DFT results

Calculations on WOF4 (tungsten oxytetrafluoride) (space group I4) with DFT-r2SCAN yield a ΔE_f of -2.8 eV/atom. When WOF4 (C2/m) is measured, the formation enthalpy is -1500 kJ/mol (alkaline hydrolysis calorimetry).
Calculations on LiPaN2 (space group Fm-3m) with DFT-r2SCAN yield a net magnetic moment μ of 0.0 μB per atom.
With DFT-r2SCAN, we obtain for Sn4PtCs (space group I4/mcm) a volumetric mass density of 6.81 g/cc, an energy relative to the most stable decomposition products of 67 meV/atom, an energy of cohesion of 3.54 eV/atom and a D(E_F) of 0.50 per eV per atom.
With r2SCAN+U, we obtain for Fe2ClF5 (space group C2) a net magnetic moment μ of 0.0 μB per atom.
Calculations on RbLi3F4 (space group I-42m) with r2SCANh yield a ΔE_f of -3.0 eV/atom.
Calculations on double perovskite CrCa2SbO6 with a test of r2SCAN+U's magnetic order (no splitting calculated) yield an average altermagnetic spin splitting (HSE06) of 0.000 eV.
Calculations on Li2CuAsO4 (space group Pmn21) with DFT-PBEsol yield a ΔE_f of -1.5 eV/atom.
Calculations on Ni3Th3Sb4 (space group I-43d) with r2SCAN+rVV10 yield a cell volume per atom of 22 Å³/atom.